| Formula | Space group | System | experimental value | Method | Remark | Result |
|---|---|---|---|---|---|---|
| Ni<sub>2</sub>VTaO<sub>6</sub> | R3 | - | - | HSE12 | - | cell volume per atom 10 Å^3/atom |
| VFeCoGa | F-43m | uniaxial strain ε = -1.6% along [001] | - | r2SCAN meta-GGA | doubtful | DOS within ~0.2 eV of E<sub>F</sub> 0.586 states/eV per atom; average Fermi velocity 1.989 10⁵ m/s; spin polarization near the Fermi level 65.77 %; maximum local spin moment 1.082 μ_B; elastic strain energy 0.845 meV atom⁻¹; uniaxial stress σ (positive in tension) -1.173 GPa |
| KLiTlSb | R3m | - | - | HSE06 hybrid DFT | - | electron band mass 0.28 mₑ |
| CuAgBa2Te2F2 | No. 115 | - | - | SevenNet-l3i5 (machine-learned potential) | - | lowest optical phonon frequency at Γ (imaginary shown as negative) -44.50 1/cm |
| wadsleyite (Mg<sub>2</sub>SiO<sub>4</sub>) | - | under an applied pressure of 10 GPa | Mg2SiO4 (Imma) at ambient pressure: volume = 9.61 Å³/atom (diffraction) | GGA-PBEsol | - | cell volume per atom 9 Å^3/atom |
| MnOs6Ga | P-6m2 | on the lattice of MnNi6Ga | - | r2SCAN+rVV10 | - | DOS within ~0.2 eV of E<sub>F</sub> 0.759 states/eV per atom |
| Y<sub>2</sub>Ru<sub>3</sub>Cu | R-3m | - | - | WC | - | calculated band-gap energy 0.0 eV |
| ordered Cd<sub>0.25</sub>Hg<sub>0.5</sub>Zn<sub>0.25</sub>S | P1 | - | - | Stillinger-Weber (force field) | - | speed of sound (shear waves, polycrystal) 2.094 km/s; Debye temperature from elastic wave velocities 243.3 K |
| NaCl-type LaN | - | - | - | GGA-PBEsol | - | calculated band-gap energy 0.0 eV |
| Y<sub>3</sub>Sc<sub>3</sub>Al<sub>2</sub>N<sub>8</sub> | R3m | uniaxial strain ε = -1.5% along [1-100] | - | HISS | - | calculated smallest direct gap 2.347 eV; elastic strain energy 2.550 meV atom⁻¹; uniaxial stress σ (positive in tension) -4.764 GPa |
| LaPdCuGa | R3m | - | - | PET-OMat-S (machine-learned potential) | - | c<sub>44</sub> 19.62 GPa; polycrystalline Poisson's ratio ν (Hill average) 0.340; polycrystalline longitudinal sound velocity 3.788 km/s; speed of sound (shear waves, polycrystal) 1.867 km/s; Debye temperature from elastic wave velocities 227.9 K |
| Cs<sub>2</sub>Na<sub>2</sub>HfS<sub>4</sub> | C222 | - | - | AM05 | - | orientationally averaged effective hole mass (harmonic average) 1.918 mₑ |